Crystal, Symmetry, System, Functional, Remark, Result
KNaSiO3, P21, -, "an estimate of the light of Eu²⁺ (r²SCAN+U ΔSCF, scaled to measurement, and a learned potential's force constants for a structure that it relaxed and DFT didn't)", -, estimated energy of Eu²⁺'s 5d-4f emission 2.40 eV
ilmenite-type TiSnO3, R-3, aluminum incorporated on the titanium sublattice (AlTi), a hydrogen-like model (on r²SCAN+rVV10's band mass), -, "defect's acceptor level, above the valence-band top 0.01 eV; defect's deepest level, from the nearer band edge 0.01 eV"
Pd3Ga4Sn3(1 1 0) slab, Im-3m, -, r²SCAN+rVV10, -, surface energy 0.7 J/m2
AgSc4InS8(1 1 0) slab, F-43m, -, the study of adsorption in HSE06 (starting from r²SCAN's structures), -, adsorption energy of CO by HSE06 -0.61 eV
TbNiBi, F-43m, -, r2SCAN, 4f moments left out, magnetic moment 0.0 μB/atom
SrEuF4, P4/mmm, -, r2SCAN, -, formation energy -4.2 eV/atom
3-fold coordinated VO with neighboring Ta and Mg in HfO2 for Δμ(O) = −1 eV, -, -, "r²SCAN (Freysoldt)", -, depth of the first electron 1.35 eV; relaxation energy of the first electron 1.23 eV; correlation energy U 0.228 eV; binding energy 1.63 eV
K3Mg2F7, I4/mmm, -, r2SCAN, -, share of the equilibrium shape on its main form of face 59 %; elongation of the equilibrium shape 1
AgTaO3 (silver tantalate), R-3c, -, r2SCAN, -, formation energy -2.2 eV/atom
RaCuN, Cmcm, -, r²SCAN+rVV10, -, density 7.45 g/cm³; energy above competing phases 28 meV/atom; cohesive energy 3.90 eV/atom
Ca3Ni5In(0 1 0) slab, Imma, "another termination, nonmagnetic calculation", r2SCAN, -, surface energy 1.1 J/m2
Cs3CdBr4Cl, I4/mcm, -, r²SCAN+rVV10, -, magnetic moment 0.0 μB/atom